Calculated properties

According to PBE+U, Na3LiNiO3 [No. 9] has a lattice parameter a of 10.78 Å, a lattice parameter b of 5.401 Å, a unit-cell parameter c of 8.163 Å and an angle β between the conventional lattice vectors a and c of 109.6 °.

Experimentally, CdTe (F-43m) has a highest zone-centre phonon of 141 cm⁻¹ (Raman scattering). At the GGA-PBEsol level, wurtzite CdTe [P63mc] (remark: without LO-TO splitting) shows an ω_max(Γ) of 145 cm⁻¹.